DFT results

We ran r2SCAN meta-GGA on B2 AgCd and found that its a-axis length is 3.344 Å, its mass density is 9.782 g/cm³, its mean nearest-neighbour (NN) spacing is 2.896 Å, its distance from silver to the closest atom in its first coordination shell is 2.896 Å and its first-shell Ag bond distance (max.) is 2.896 Å. Measurements on AgCd (Pm-3m) find a = 3.33 Å (diffraction). We ran PBE+D3(BJ) on 2H-SnS₂ (-2% (0001) biaxial strain) and found that its a-axis length is 3.594 Å, its lattice parameter c is 5.886 Å, its mass density is 4.609 g/cm³, its mean nearest-neighbour (NN) spacing is 2.563 Å, its distance from sulfur to the closest atom in its first coordination shell is 2.563 Å and its first-shell S bond distance (max.) is 2.563 Å. In experiments on unstrained SnS2 (berndtite, P-3m1), the density is 4.5 g/cm³ (synthetic). In experiments on unstrained SnS2 (trigonal, P-3m1), a = 3.64, c = 5.87 Å.